Calculated properties

NdFe4C (neodymium iron carbide) [Pnma] by PBE → enthalpy of formation -0.02 eV/atom
wurtzite MgTe by LDA → calculated E_g (direct) 2.446 eV; vs experiment: band gap 3.49 eV (β, wurtzite, direct)
GeSn3O8 [P312] by SCAN → average electron effective mass 0.46 mₑ
SnGeTe2 [P4/mmm] by PBE → relative energy E_rel (reference: R-3m ordering) 24.01 meV atom⁻¹
Hg8S3Se3Te2 [P3m1] by LDA → frequency of the lowest Γ-point optical mode (negative values denote imaginary frequencies) 11.36 1/cm
Cs2PbGeI6 [Fm-3m], +2% biaxial strain in the (001) plane by PBEsol → V/N 45.6 Å³/atom
NaLiClBr [R3m], -1.5% uniaxial strain along [0001] by GW (G₀W₀@PBE) → calculated E_g (direct) 7.085 eV
TaGeC2 [P63mc] by PBE → V/N 13.7 Å³/atom
Th2PO2I [P4mm] by r2SCAN → V/N 22.5 Å³/atom
Ti2Nb2MoN5 (titanium niobium molybdenum nitride) [Cm], under biaxial strain of +3.6% in the (001) plane, other dimensions fixed by PET-OMAD-S (machine-learned potential) → energy difference ΔE with respect to the unstrained lattice 48.01 meV atom⁻¹, average in-plane stress (tensile positive) 18.62 GPa
Al5PAs4 [Cm], constrained to the Ga5PAs4 lattice by r2SCAN → calculated energy band gap 1.78 eV
Zr3Ti3In2C2 (zirconium titanium indium carbide) [P4mm] by PBE → enthalpy of formation -0.54 eV/atom
ScInN2 [R-3m], -0.8% biaxial strain in the (0001) plane by PBEsol (remark: without LO-TO splitting) → highest Γ-point phonon frequency 591 1/cm
Ru2CoNiSi8 (ruthenium cobalt nickel silicide) [Cm], +2% [010] uniaxial strain by PBEsol → d_max from Si to its first coordination shell 2.846 Å, mean transverse strain ε_trans -0.652 %
wurtzite GaAs [P63mc], -1.6% uniaxial strain along [1-100] by PBEsol (remark: without LO-TO splitting) → highest Γ-point phonon frequency 272 1/cm; vs experiment: GaAs (P63mc): highest zone-centre phonon 267 cm⁻¹ (nanostructure, Raman scattering at room temperature)
GeTiO3 [P4mm] by HSE06 → calculated energy band gap 2.74 eV
GeBiSbSe4 [I-4m2] by PBE → theoretical density 6.227 g/cc, ⟨d_NN⟩ 2.864 Å, lattice constant a 5.806 Å, c-axis length 11.38 Å, d_avg (Se site to first-shell neighbours) 2.894 Å
Sn2GeSiO8 [Cmm2] by HSE06@PBE → calculated E_g (direct) 3.314 eV
Heusler Co2FeGe by LAK → maximum local spin moment 3.121 Bohr magnetons
HfWN2 (hafnium tungsten nitride) [P-6], ε_biax = -0.75% in the (0001) plane by PBE → V/N 11.5 Å³/atom
SrB12Si [P4/mmm] by PBEsol → theoretical density 2.860 g/cc, ⟨d_NN⟩ 1.867 Å, lattice constant a 4.147 Å, c-axis length 8.285 Å, average Sr-site bond length (24 nearest neighbors) 3.058 Å
GeBi2Te4, sheet, +2% uniaxial strain along a shortest lattice vector by SCAN → average electron effective mass 0.10 mₑ
KNbO2S [P4mm] by PBE → bulk modulus B 64 GPa
PtBi2 [Pa-3], on the lattice of PtSb2 by r2SCAN → ⟨d_NN⟩ 2.688 Å, average Bi-site bond length (4 nearest neighbors) 2.745 Å